Zn2NBr in Pnma, +2.4% biaxial strain in the (100) plane, other dimensions held; DFT-PBE; electron effective mass: 0.21 m_e
ZrV₆N₇ in R3̄, no. 148; rev-vdW-DF2 (remark: doubtful: it includes the strain energy of another functional's geometry); formation energy: -1.27 eV/atom
Si₂CGe in P3m1, no. 156, +0.5% biaxial strain in the (0001) plane; DFT-PBEsol; lattice constant a: 3.460 Å; lattice constant c: 17.61 Å; density: 3.842 g/cm³; mean distance to the nearest neighbour: 2.052 Å; shortest distance from Ge to its first shell of neighbours: 2.265 Å; longest distance from Ge to its first shell of neighbours: 2.383 Å
Ba4Al2TaNbO12 in I4/mmm; DFT-PBE; shear modulus (Hill average): 102.3 GPa; Young's modulus (Hill average): 251.2 GPa; elastic constant C11: 320.1 GPa; elastic constant C12: 77.57 GPa; elastic constant C13: 99.09 GPa; elastic constant C33: 210.6 GPa
Mg₂H₂O₃, two-dimensional crystal, +3% biaxial strain in its plane; DFT (LDA); ionization potential: 3.80 eV
La in Im3̄m, no. 229; DFT-PBE; volume: 39.2 Å³/atom [measured: La (Fm-3m): volume 37.03 Å³/atom (diffraction)]
Co₄C₂AsCl in P6̄m2, no. 187, at 2 GPa; DFT-r2SCAN; density of states within about 0.2 eV of the Fermi level: 0.391 states/eV per atom
Na₃VAs₂Cl₂ in Fmm2, no. 42, at 0.5 GPa; SCAN; volume: 23.7 Å³/atom
MoS₃ in Pm3̄m, no. 221; DFT-r2SCAN; formation energy: -0.05 eV/atom [measured: MoS3 (phase not stated): formation enthalpy -61.2 kcal/mol (298 K)]
NbMoRu₂ in P4/mmm, no. 123, +0.75% biaxial strain in the (100) plane; PET-OMAD-S (machine-learned potential); volume: 15.0 Å³/atom
phenacite-type Ge₃N₄; DFT-PBE; formation energy: 0.02 eV/atom [measured: Ge3N4 (phase not stated): formation enthalpy -65.3 kJ/mol, or -0.0967 eV/atom (298 K)]
B20 CoSi, +3% biaxial strain in the (001) plane; DFT-PBE; volume: 11.3 Å³/atom
Fe₅Ni in R3̄m, no. 166, +1.6% biaxial strain in the (11-20) plane; DFT-PBE; volume: 13.8 Å³/atom
Al₂NAs in P3m1, no. 156; r2SCAN+D3(BJ); volume: 14.4 Å³/atom
Hf₂Ti₂S₄TeSe₃, two-dimensional crystal, +1.5% uniaxial strain along a shortest lattice vector; DFT-r2SCAN; lattice constant a: 7.372 Å; lattice constant b: 12.53 Å; mean distance to the nearest neighbour: 2.507 Å; height between the outermost atoms: 3.375 Å; shortest distance from Ti to its first shell of neighbours: 2.418 Å; longest distance from Ti to its first shell of neighbours: 2.761 Å
CsErSe₄ in P4/nbm, no. 125, -0.8% uniaxial strain along [001]; DFT-PBEsol (remark: not the ground state); magnetic moment: 0.45 μB/atom
Ta₂O₄Se in C2/m, no. 12, at 6 GPa; DFT-PBEsol; density of states within about 0.2 eV of the Fermi level: 0.213 states/eV per atom
SnPbSTe in R3m, no. 160; PET-OMAD-S (machine-learned potential) (remark: without LO-TO splitting); highest zone-center phonon: 258 cm-1
breithauptite (NiSb); DFT-PBEsol; density: 8.902 g/cm³; mean distance to the nearest neighbour: 2.563 Å; lattice constant a: 3.916 Å; lattice constant c: 5.070 Å; mean distance from the Ni site to its 8 nearest neighbours: 2.578 Å [measured: density 8.23 g/cm³ (breithauptite, specific gravity), a = 3.942, c = 5.155 Å (breithauptite, niccolite type, 298 K, X-ray diffraction)]
Li4Cl3Br in Cmmm, -3% uniaxial strain along [100]; vdW-DF2 (remark: without LO-TO splitting); highest zone-center phonon: 410 cm-1
LaSi2TaO8 in I-4m2; DFT-PBEsol; volume: 11.8 Å³/atom
AgSn₄ in P6̄m2, no. 187; DFT (LDA); formation energy: 0.13 eV/atom
TiO₂ in P4₂/nmc, no. 137; GW (G₀W₀@PBE); theoretical smallest direct gap: 3.921 eV [measured: TiO2 (anatase, I41/amd): smallest direct gap 3.5 eV]
Al4O5 in Cmcm; DFT-PBEsol; theoretical smallest direct gap: 1.113 eV
pyrite-type PdS₂ in Pa3̄, no. 205; optB86b-vdW; density of states within about 0.4 eV of the Fermi level: 0.562 states/eV per atom
ScAg₂Mg in Fm3̄m, no. 225; DFT-PBEsol; volume: 18.4 Å³/atom
CdIn in Pmmn, no. 59, -4.5% biaxial strain in the (001) plane, other dimensions held; DFT-PBE; theoretical band gap: 0.00 eV
CaMg₂Sb₂ in P3̄m1, no. 164, -0.75% biaxial strain in the (0001) plane; DFT-PBEsol; lattice constant a: 4.608 Å; lattice constant c: 7.501 Å; density: 4.000 g/cm³; mean distance to the nearest neighbour: 2.906 Å; shortest distance from Mg to its first shell of neighbours: 2.828 Å; longest distance from Mg to its first shell of neighbours: 2.916 Å [measured: unstrained CaMg2Sb2 (Al2CaSi2 type, P-3m1): density 3.95 g/cm³ (direct density measurement); unstrained CaMg2Sb2 (CaAl2Si2 type, trigonal, P-3m1): a = 4.66, c = 7.58 Å (literature diffraction)]
GaAl₂N₃ in Immm, no. 71; DFT-PBE; lowest optical phonon at the zone centre (negative if imaginary): 182.6 cm⁻¹
Cu₂Cd₃P₁₀ in R3m, no. 160; DFT-PBEsol; electron effective mass: 0.22 m_e
hexagonal WSi2 in P6222; DFT-r2SCAN; lattice constant a: 4.582 Å; lattice constant c: 6.611 Å; density: 9.948 g/cm³; mean distance to the nearest neighbour: 2.564 Å; shortest distance from W to its first shell of neighbours: 2.577 Å; longest distance from W to its first shell of neighbours: 2.670 Å [measured: a = 4.614, c = 6.414 Å (hexagonal), density 10.12 g/cm³ (CrSi2 type (C40), X-ray density)]
1T-MoS₂ in P3̄m1, no. 164; optB88-vdW; theoretical band gap: 0.00 eV